vdW-DF2 predicts that PdCl$_{2}$ in C2/m (remark: doubtful: it relaxed to a cell whose proportions differ from the given one's by over 8%) has a frequency of the lowest Γ-point optical mode (negative values denote imaginary frequencies) of 54.95 1/cm.
PET-OMat-S+D3(BJ) (machine-learned potential) gives wurtzite ZnTe in P6$_{3}$mc a cell volume per atom of 28 Å³/atom. As measured, ZnTe (P63mc) has a volume of 27.59 Å³/atom (diffraction).
PET-OMAD-S (machine-learned potential) predicts that ordered Ga$_{0.5}$In$_{1.5}$O$_{3}$ in Cm (biaxially strained by +0.8% in the (001) plane) has a cell volume per atom of 13 Å³/atom.
TPSS predicts that Al3As2P in P3m1 (remark: doubtful: it includes the strain energy of another functional's geometry) has an E$_{f}$ of -0.5 eV atom⁻¹.
HSEsol gives wurtzite InN in P63mc (-1% uniaxial strain along [0001]) a computed bandgap energy of 0.7 eV. Experimentally, unstrained InN (P63mc) has a band gap of 0.7 eV (approximate).
SevenNet-l3i5 (machine-learned potential) predicts that ZnPbSe$_{2}$ in R$\bar{3}$m (remark: without LO-TO splitting) has a highest-frequency Γ mode without LO–TO splitting of 148 1/cm.
r²SCAN gives NiPtFe$_{2}$ in Pmm2 (biaxially strained by -0.5% in the (010) plane) a net spin moment of 1.7 μ_B/atom.
PBE gives BiPO$_{4}$ in I4$_{1}$/amd a frequency of the lowest Γ-point optical mode (negative values denote imaginary frequencies) of 74.51 1/cm.
PET-OMat-S+D3(BJ) (machine-learned potential) gives ordered AlP$_{0.6}$As$_{0.4}$ in I$\bar{4}$m2 an E$_{f}$ of -0.5 eV atom⁻¹.
r²SCAN predicts that vacancy-ordered double perovskite Cs2SnCl6 in Fm-3m (+2.4% biaxial strain in the (001) plane, other dimensions held) has a computed smallest direct gap of 3.236 eV. When unstrained Cs2SnCl6 (Fm-3m) is measured, the optical gap is 4.53 eV (powder, diffuse reflectance).
CHGNet 0.3.0 (machine-learned potential) predicts that W$_{2}$ZnCdO$_{8}$ in P2 (+1% [010] uniaxial strain) has a cell volume per atom of 12 Å³/atom.
PBE+D3(BJ) predicts that Mo$_{3}$TaS$_{6}$Se$_{2}$ in Pm (biaxially strained by +2% in the (001) plane) has a cell volume per atom of 19 Å³/atom.